Formula & Symmetry & System & experimental value & Method & Remark & Result \\
\hline
triclinic C24H18N6 & P-1 & external pressure of 1 GPa & - & Hartree-Fock & - & theoretical energy gap 5.3 eV \\
orthorhombic Ru2CoAgAl6 & Amm2 & external pressure of 20 GPa & - & PET-OMAD-S (machine-learned potential) & - & V/N 12 Å³/atom \\
tetragonal PbSn2Zn2Te5 & I4mm & - & - & PBEsol & - & V/N 28 Å³/atom \\
orthorhombic Ti4PtNiAl6 & Imm2 & +0.5% equibiaxial strain in (001) & - & HSE06 & - & average DOS within approximately ±0.4 eV of the Fermi level 0.465 states/eV per atom; E_strain 0.597 meV per atom; direction-averaged in-plane stress σip (positive for tension) 1.169 GPa \\
monoclinic ordered BiSe1.75S0.25 & Cm & - & - & GFN1-xTB (tight binding) & - & V/N 23 Å³/atom \\
tetragonal FePd6Ru & P4/mmm & - & - & TM & - & net magnetic moment μ 0.7 μ_B/atom \\
tetragonal BaLa2MnS5 & I4/mcm & opposite spins on successive (101) layers & - & vdW-DF-C09 & doubtful: it includes the strain energy of another functional's geometry & energy difference ΔE with respect to the ferromagnetically initialised state -61.29 meV per Mn atom \\
tetragonal CoCu2AuIn2 & P-4m2 & - & - & r2SCAN & - & V/N 16 Å³/atom \\
tetragonal TaRh2Al & P4/mmm & - & - & PBEsol+DMFT & - & long-time d-shell moment in the paramagnet (maximum over sites) 0.000 μ_B; largest unscreened (instantaneous) d-shell local moment 1.185 μ_B; m*/m_band 1.040 \\
rhombohedral Ta2NbMo3 & R-3m & - & - & r2SCAN & - & average DOS within approximately ±0.2 eV of the Fermi level 0.636 states/eV per atom; GH 73.46 GPa; polycrystalline Young's modulus (Hill) 199.2 GPa; C11 341.1 GPa; C12 193.5 GPa; C13 167.7 GPa \\
triclinic C22H10Cl4N2 & P-1 & external pressure of 3 GPa & - & sX-LDA & - & theoretical lowest direct bandgap 1.633 eV \\
rhombohedral Ag3HfF7 & R3m & - & - & PBEsol & doubtful: two programs disagree under PBEsol & median optical transition energy 8.452 eV \\
TaRuCu3Pt & Cc & - & - & r2SCAN & - & V/N 13 Å³/atom \\
tetragonal Cs2NaSbClF5 & I4mm & - & - & PET-OMat-S+D3(BJ) (machine-learned potential) & without LO-TO splitting & highest-frequency Γ mode without LO–TO splitting 400 1/cm \\
monoclinic La6PAs5 & C2/m & - & - & BEEF-vdW & - & average DOS within approximately ±0.4 eV of the Fermi level 0.137 states/eV per atom \\
tetragonal Pb2ZrO2Se2 & I4/mmm & - & - & LDA & - & lowest optical phonon frequency at Γ (imaginary shown as negative) 37.41 1/cm; one-third of the trace of the high-frequency dielectric tensor 13.65; static refractive index n(0) averaged over directions 3.695 \\
tetragonal PdIn5 & P4/mmm & ε_[110] = +1.5%, uniaxial & - & optB88-vdW & - & average DOS within approximately ±0.2 eV of the Fermi level 0.375 states/eV per atom \\
hexagonal tungsten(VI) oxide & P6/mmm & +1.12% shear deformation between [1-100] and [0001] & WO3 (hexagonal, P6/mmm): band gap = 2.74 eV (nanostructure, UV-vis diffuse reflectance) & AM05 & - & theoretical energy gap 0.5 eV \\
tetragonal ordered CdS0.8Se0.2 & I4/m & ε_[001] = +1%, uniaxial & - & r2SCAN & - & lowest photon energy hν with α ≥ 10 μm⁻¹ 2.743 eV; reflectance (589 nm) 28.22 %; optical constant n at 589 nm 3.266; extinction coefficient k at 589 nm 0.041; optical constant n at 193 nm 1.558; extinction coefficient k at 193 nm 1.844 \\
IrTi4Al5 & P4/mmm & - & - & vdW-DF3-opt1 & - & average DOS within approximately ±0.2 eV of the Fermi level 0.808 states/eV per atom \\
tetragonal Li2MnCl4 & I-42m & up-up-down spin configuration & - & MS0 & - & largest on-site spin moment 4.503 μ_B; energy relative to the ferromagnetically initialized state -0.466 meV per Mn atom \\
antiferroelectric PZO & - & +3% biaxial strain parallel to (001), zero out-of-plane strain & - & r2SCAN & - & mh* (harmonic average over directions) 0.769 m_e; E_strain 19.93 meV per atom; direction-averaged in-plane stress σip (positive for tension) 6.459 GPa \\
orthorhombic AgCNSe & Pnnm & +1.2% equibiaxial strain in (010) & - & PBEsol & - & average electron effective mass 0.43 m_e \\
Ta2GaCl6 & C2/m & -1% biaxial strain in the (001) plane & - & r2SCAN+rVV10 & - & cell length a 12.64 Å; unit cell dimension b 3.288 Å; c lattice constant 10.59 Å; mass density 5.231 g/cc; mean NN distance 2.553 Å; minimum first-shell distance around Cl 2.488 Å \\
orthorhombic MnNi7 & Cmmm & - & - & WC & - & net magnetic moment μ 0.9 μ_B/atom \\
orthorhombic CoPt3Ni4 & Imm2 & - & - & LDA & - & average DOS within approximately ±0.2 eV of the Fermi level 1.495 states/eV per atom; spin polarisation near the Fermi level -47.22 %; largest on-site spin moment 1.744 μ_B \\
triclinic C56H62Sn2 & P-1 & - & - & LDA & doubtful: it includes the strain energy of another functional's geometry & formation energy from the elements 0.0 eV atom⁻¹ \\
cubic BaCaTaNbO6 & F-43m & ε_[001] = +2%, uniaxial & - & HISS+SOC & - & V/N 13 Å³/atom \\
hexagonal Co2Al & P63/mmc & - & - & r2SCAN & - & average DOS within approximately ±0.2 eV of the Fermi level 0.985 states/eV per atom; spin polarisation near the Fermi level -65.98 %; largest on-site spin moment 1.802 μ_B \\
orthorhombic ordered Ti0.25Zr0.75Ni & Pmmm & - & - & PET-OMat-S (machine-learned potential) & - & compression modulus 132 GPa \\
PbHf5C3Ge3 & P3m1 & - & - & LDA & doubtful: it includes the strain energy of another functional's geometry & formation energy from the elements 0.0 eV atom⁻¹ \\
RuCoPbO6 & P312 & -0.75% uniaxial strain along [0001] & - & r2SCAN & - & cell length a 5.049 Å; c lattice constant 4.862 Å; mass density 7.165 g/cc; mean NN distance 1.926 Å; minimum first-shell distance around Ru 1.911 Å; maximum first-shell bond length around ruthenium 1.911 Å \\